tetraindium triselenide (In4Se3) (No. 58) by phonons at Γ and the response to a field (r2SCAN+rVV10) -> static permittivity, as AMSET was given it 27.3, polar phonon's effective energy 15 meV
orthorhombic Ru2Ge3 by HSE -> calculated band gap 0.86 eV [measured: band gap 0.52 eV (orthorhombic, resistivity vs temperature)]
Y3SiN (Cmcm) by r²SCAN -> calculated band gap 0.00 eV
Cu2NiSiO5 (No. 12) by r2SCAN+U (remark: without scattering by spins) -> lattice thermal conductivity along a at 300 K by the Boltzmann equation in r2SCAN+U 7.16 W/(m K), lattice thermal conductivity along b at 300 K by the Boltzmann equation in r2SCAN+U 5.82 W/(m K), lattice thermal conductivity along c at 300 K by the Boltzmann equation in r2SCAN+U 10.55 W/(m K), lattice thermal conductivity in its best direction at 300 K by the Boltzmann equation in r2SCAN+U 10.86 W/(m K), mean lattice thermal conductivity with one isotope of each element at 300 K by the Boltzmann equation in r2SCAN+U 7.03 W/(m K)
NiMnSc2O6 (No. 14) by r²SCAN (remark: the magnetic order is undecided) -> largest atomic moment 2.39 μB, magnetisation 0.12 T, lead of parallel spins over the best other order -13 meV per magnetic atom
ordered Mg0.25Cd0.25Zn0.5S (No. 82), carriers: electrons by a thermal average over PBEsol's bands (fitted to HSE06's) -> electrons' conductivity mass on HSE06's bands 0.226 mₑ
UZrIr6 (No. 123) by r²SCAN -> magnetic moment 0.00 μB/atom
Cu2CdGeTe2Se2 (Fmm2), temperature: 600, bands: hse06, doping: 19 by Boltzmann transport at a constant relaxation time (r2SCAN's bands fitted to HSE06's, with spin-orbit coupling) -> Seebeck coefficient with 10¹⁹ holes per cm³ at 600 K from the bands alone 325 μV/K, conductivity mass with 10¹⁹ holes per cm³ at 600 K 0.49 mₑ, complexity factor with 10¹⁹ holes per cm³ at 600 K 1.4, peak power factor with holes at 600 K for 10 fs 22.7 μW/(cm K²), peak power factor with holes at 600 K for 10 fs along the best axis 43.4 μW/(cm K²), ratio of the best axis's peak power factor with holes at 600 K to the worst axis's at that doping 3.2
orthorhombic CaTiO3 (Pnma) by r²SCAN -> volume 11.2 Å³/atom [measured: volume 11.17 Å³/atom (diffraction)]
Sc3Pt2 (No. 139) by r2SCAN+rVV10 -> density 9.31 g/cm³, energy above competing phases 91 meV/atom, cohesive energy 6.02 eV/atom, states at Fermi level 0.52 per eV per atom
ordered Mg0.4Hg0.2Zn0.4Se (No. 119) by strained cells' levels (r2SCAN, without spin-orbit coupling) -> electrons' deformation potential 4.3 eV
LiGe3SbTe5 (No. 160), temperature: 600, doping: 19 by a constant relaxation time in r2SCAN with spin-orbit coupling -> Seebeck coefficient with 10¹⁹ electrons per cm³ at 600 K from the bands alone -220 μV/K, Seebeck coefficient with 10¹⁹ holes per cm³ at 600 K from the bands alone 302 μV/K